DFT results

DFT-LDA run on PbSi₂Ge₃ (space group P3m1) (remark: without LO-TO splitting) finished: maximum zone-center phonon frequency (no LO-TO splitting) = 385 cm⁻¹
DFT (PBEsol) run on 2H-SiC, initially wurtzite finished: bulk modulus B0 = 222 GPa; vs observed: SiC (β, F-43m): bulk modulus = 220 GPa
PET-OMAD-S (machine-learned potential) run on Mg₃BN₃ (space group P6₃/m), pressure: 12 GPa finished: V/N = 9 Å^3/atom; vs observed: Mg3BN3 (P63/mmc) at ambient pressure: volume = 12.46 Å³/atom (diffraction)
r2SCAN+rVV10 run on CaCu₂SeS (space group C2/m) finished: enthalpy of formation = -1.1 eV atom⁻¹
DFT (PBEsol) run on Na₂ZnHfSeS₃ (space group Cm) finished: V/N = 25 Å^3/atom
DFT (r2SCAN) run on Cd4SSe2Te (space group P-4m2), at 2 GPa (remark: without LO-TO splitting) finished: maximum zone-center phonon frequency (no LO-TO splitting) = 264 cm⁻¹
MS-B86bl run on ScRhIr₂ (space group P4/mmm) finished: enthalpy of formation = -0.6 eV atom⁻¹
DFT (PBEsol) run on Li₂SnO₃ (space group C2/c) finished: average ε∞ = 3.408, polarization-averaged long-wavelength refractive index = 1.846
DFT (PBEsol) run on YSc₂Ga₂N₅ (space group R3̄m) (remark: doubtful) finished: average κL at room temperature = 5.256 W/(m·K), κL along the c axis at room temperature = 3.280 W/(m·K), Tr(κL)/3 at room temperature with zero isotopic mass variance = 5.273 W/(m·K)
PBEsol+D3(BJ) run on CdAlSbSe (space group R3m) finished: enthalpy of formation = -0.3 eV atom⁻¹
DFT (r2SCAN) run on ordered Mg₀.₆Zn₀.₄Se (space group I4̄m2), +2% uniaxial deformation along [110] finished: elastic strain energy = 1.127 meV/atom, uniaxial stress σ (positive in tension) = 0.750 GPa
DFT (PBEsol) run on IrNi (space group Pmmn) finished: Voigt-Reuss-Hill Poisson ratio ν_VRH = 0.293, polycrystalline longitudinal sound velocity = 5.453 km s⁻¹, aggregate shear-wave velocity VS = 2.949 km s⁻¹, Debye characteristic temperature from elastic data = 423.9 K
DFT (r2SCAN) run on BaCa₂S₃ (space group Immm) finished: lowest ω_opt(Γ) (< 0 if imaginary) = 89.35 cm⁻¹, average ε∞ = 4.544, polarization-averaged long-wavelength refractive index = 2.132
RS-DDH run on chalcopyrite CuGaTe₂, +1.5% uniaxial deformation along [001] finished: theoretical direct band gap = 1.013 eV; vs observed: unstrained CuGaTe2 (chalcopyrite, I-42d): band gap = 1.24 eV (direct)
BEEF-vdW run on Li2O (space group Fm-3m) (remark: without LO-TO splitting) finished: maximum zone-center phonon frequency (no LO-TO splitting) = 595 cm⁻¹; vs observed: highest zone-centre phonon = 520 cm⁻¹ (antifluorite, powder, Raman spectroscopy)
MACE-MPA-0 (machine-learned potential) run on Nb₃AuN (space group Pm3̄m) finished: G_VRH = 88.06 GPa, VRH Young's modulus = 238.1 GPa, second-order elastic constant C11 = 430.3 GPa, second-order elastic constant C12 = 186.9 GPa, second-order elastic constant C44 = 70.78 GPa, Voigt-Reuss-Hill Poisson ratio ν_VRH = 0.352